Calculated properties

Compound & Space group & measured & Method & Result \\
\hline
BiSeBr & Pnma & BiSeBr (Pnma): smallest direct gap = 1.54 eV (film, room-temperature photoluminescence peak) & r2SCAN+rVV10 & theoretical minimum vertical gap between the valence and conduction bands 1.97 eV \\
TiO(SO4) & Cmc21 & - & r2SCAN & high-frequency dielectric constant ε∞ 3.65 \\
Li3YBr6 & C2/m & - & r2SCAN+rVV10 & mass per unit volume 3.82 g cm⁻³; energy above the convex hull of competing phases 11 meV atom⁻¹; cohesive energy per atom 3.69 eV/atom \\
Mn3Pd3Ge2As & P-62m & - & r2SCAN & mean atomic volume 16 A^3/atom \\
KLiMnTe2 & I-4m2 & - & r2SCAN+rVV10 & total magnetic moment per atom 0.0 μB per atom \\
CsReO4 & Pnma & - & r2SCAN & ion-clamped dielectric constant (r²SCAN) 2.61 \\
BAsS4 & I-4 & - & r2SCAN & mass per unit volume 2.87 g cm⁻³; energy above the convex hull of competing phases 98 meV atom⁻¹; cohesive energy per atom 3.68 eV/atom \\
NaCaSb & Pnma & - & r2SCAN+rVV10 & mass per unit volume 3.57 g cm⁻³; energy above the convex hull of competing phases -46 meV atom⁻¹; cohesive energy per atom 3.01 eV/atom \\
BaCu2S2 & I4/mmm & - & r2SCAN & total magnetic moment per atom 0.0 μB per atom \\
Mn2PbAs2 & P-3m1 & - & HSE06 & theoretical band gap 0.8 eV \\
TiPtCu & I4mm & - & r2SCAN & total magnetic moment per atom 0.0 μB per atom \\
LiScS2 & R-3m & - & r2SCAN, of the electrons alone, at long wavelengths & index of refraction 2.480; n_max − n_min 0.339 \\
Li7N2H & R-3m & - & HSE06 & theoretical band gap 1.6 eV \\
Tl2SrSnSe3 & R3m & - & r2SCAN+rVV10 & total magnetic moment per atom 0.0 μB per atom \\
LiLu2CuTe4 & P-1 & - & r2SCAN+rVV10 & mean atomic volume 28 A^3/atom \\
Na2Ca5I12 & P-1 & - & r2SCAN & mass per unit volume 3.74 g cm⁻³; energy above the convex hull of competing phases 19 meV atom⁻¹; cohesive energy per atom 3.22 eV/atom \\
β-CdC2O4 & - & - & r2SCAN & high-frequency dielectric constant ε∞ 3.00 \\
Ca2Pb & Pnma & - & r2SCAN, Reuss's bound at 300 K & bulk modulus in the Reuss approximation at room temperature from the r2SCAN meta-GGA 28.6 GPa \\
La2O2Te & I4/mmm & - & an optimally tuned hybrid (PBE-based, with a spin-orbit correction) & theoretical Eg,dir − Eg,fund (OT hybrid functional) 0.17 eV \\
KScSe2 & R-3m & - & r2SCAN+rVV10 & mean atomic volume 26 A^3/atom \\
NbSBr3 & P63/m & - & r2SCAN+D4 & total magnetic moment per atom 0.0 μB per atom \\
PdPtIn4 & P4/mmm & - & r2SCAN & total magnetic moment per atom 0.0 μB per atom \\
RuOsSi2 & P21 & - & r2SCAN & total magnetic moment per atom 0.0 μB per atom \\
Cu3Au-type NbIr3 & - & - & PBEsol & isochoric thermal pressure coefficient γV at room temperature calculated with PBEsol 6.25 MPa/K; magnitude of the average linear CTE at room temperature from PBEsol 6.1 ppm/K \\